Bi4As2Se3 (P-3m1), -3% uniaxial strain along [1-100] by r2SCAN+D3(BJ) -> theoretical band gap 0.46 eV
tetragonal ordered Ga₀.₅Al₀.₅N (P4/mmm, tetragonal), -2% biaxial strain in the (100) plane by rMS-RPBEl -> theoretical band gap 1.40 eV
tetragonal Cs₂MoOBr₅ (I4mm, tetragonal), +3% biaxial strain in the (001) plane, other dimensions held by PBEsol -> theoretical band gap 0.57 eV
tetragonal NaCdPO₄ (I4̄, tetragonal) by HSE06 -> theoretical band gap 4.95 eV
Rb2K2CdBi2 (R-3m) by HSE06 -> theoretical band gap 0.82 eV
Sr2SSe (P4/mmm) by HSE06 -> theoretical band gap 3.26 eV
trigonal RuPt₂ (P3̄m1, trigonal) by LDA -> theoretical band gap 0.00 eV
orthorhombic VRh (Cmmm, orthorhombic), +4.5% biaxial strain in the (100) plane, other dimensions held by HSE06 -> theoretical band gap 0.00 eV
white tin (Sn), +2.4% biaxial strain in the (100) plane, other dimensions held by HSEsol -> theoretical band gap 0.00 eV; vs lab value: unstrained Sn (I41/amd): band gap 0 eV (a metal, no gap)
orthorhombic B₄AlSb₃As₂ (Imm2, orthorhombic), +2.25% uniaxial strain along [001] by WC -> theoretical band gap 0.00 eV
trigonal BaRhAsO₆ (P312, trigonal) by r2SCAN+rVV10 -> theoretical band gap 0.31 eV
trigonal SrHfAs₂O₈ (P3̄m1, trigonal) by r²SCAN -> theoretical band gap 4.56 eV
GaAl3Sb4 (P-4m2) by sX-LDA -> theoretical band gap 1.13 eV
AlBN2 (Cm), +1.5% biaxial strain in the (001) plane, other dimensions held by r2SCAN+rVV10 -> theoretical band gap 3.50 eV
Sc4HfTiIn6 (I4/mmm), +1.5% biaxial strain in the (001) plane by HSE06 -> theoretical band gap 0.00 eV
monoclinic Cu₄SnPbTe₆ (Cm, monoclinic) by r²SCAN -> theoretical band gap 0.00 eV
tetragonal AuNiSn (P4/nmm, tetragonal) by SCAN -> theoretical band gap 0.00 eV
triclinic ordered AlP₀.₄Sb₀.₄As₀.₂ (P1, triclinic) by evGW@r2SCAN -> theoretical band gap 2.07 eV
orthorhombic Zr₂NiSb (Amm2, orthorhombic) by HSE06 -> theoretical band gap 0.00 eV
tetragonal Rb₂CuF₅ (P4/mmm, tetragonal) by PBEsol+D3(BJ) (remark: not the ground state) -> theoretical band gap 0.00 eV
trigonal In₂B₆N₅P₃ (P3m1, trigonal) by MS2 -> theoretical band gap 0.00 eV
Sc2ZnIn (Fm-3m) by HSEsol -> theoretical band gap 0.00 eV
tetragonal ordered Li₀.₅Na₀.₅AlS₂ (I4̄, tetragonal) by PBE0 -> theoretical band gap 5.56 eV
baddeleyite TiO₂, +3% biaxial strain in the (001) plane by optB88-vdW -> theoretical band gap 2.29 eV; vs lab value: TiO2 (TiO2(B)): band gap 3.0 eV (n-type)
In5GaP5As (P3m1), +2% biaxial strain in the (11-20) plane by LDA -> theoretical band gap 0.00 eV
tetragonal Mg₂ZrLi (P4/mmm, tetragonal) by r²SCAN -> theoretical band gap 0.00 eV
BaMg2SbBi (P3m1), on the lattice of SrMg2SbBi by PBEsol0 -> theoretical band gap 1.80 eV
orthorhombic Nb₂CoSi₂ (Immm, orthorhombic) by HSE06 -> theoretical band gap 0.00 eV
orthorhombic InS (Pnnm, orthorhombic), +1% biaxial strain in the (100) plane, other dimensions held by HSE06 -> theoretical band gap 2.20 eV; vs lab value: unstrained InS (orthorhombic, Pnnm): band gap 2.07 eV (4.2 K)
cubic BaAu₅ (F4̄3m, cubic) by PBEsol -> theoretical band gap 0.00 eV; vs lab value: BaAu5 (P6/mmm): band gap 0 eV (a metal, no gap)
YNiHgSi2 (I-4m2) by HSE06 -> theoretical band gap 0.00 eV
monoclinic Pb₅SnS₂Te₄ (Pm, monoclinic), -1.2% biaxial strain in the (100) plane by r²SCAN -> theoretical band gap 0.62 eV